formula; space group; experimental value; functional; mean atomic volume [Å3/atom]
V6O13; C2/m; volume 11.49 Å³/atom (diffraction); DFT-PBE; 11.6
CaTa4O11; P6_322; volume 12.81 Å³/atom (diffraction); r2SCANh; 12.8
NaSmP2S6; P2_1/c; volume 21.80 Å³/atom (diffraction); rev-vdW-DF2; 21.7
kagome-staircase Ni3V2O8; -; volume 10.74 Å³/atom (diffraction); LAK; 10.9
D0a NbNi3; -; volume 12.44 Å³/atom (diffraction); r2SCAN0; 11.7
L12 PdCu3; -; volume 12.56 Å³/atom (diffraction); PBE+D3; 12.2
L10 NbIr; -; volume 15.67 Å³/atom (diffraction); DFT-r2SCAN; 15.8
tetragonal CsO2; I4/mmm; volume 24.55 Å³/atom (diffraction); optB88-vdW; 22.9
Be3Al2Si6O18 beryl; -; volume 11.64 Å³/atom (diffraction); vdW-DF3-opt2; 11.9
TmZn; Pm-3m; volume 21.70 Å³/atom (diffraction); PBE0; 21.9
K3B6O10Cl; R3m; volume 12.91 Å³/atom (293 K, diffraction); revTPSS; 13.3
CuNb3O8; P2_1/c; volume 11.67 Å³/atom (diffraction); PBE+D3; 11.6
NdAlO3; R-3c; volume 10.69 Å³/atom (diffraction); PBE+D3; 10.7
YNiC2; Amm2; -; vdW-DF3-opt2; 12.0
rock-salt EuSe; -; volume 29.66 Å³/atom (diffraction); r2SCAN0; 30.0
NaCl-type UN; -; volume 14.62 Å³/atom (diffraction); HSEsol; 14.5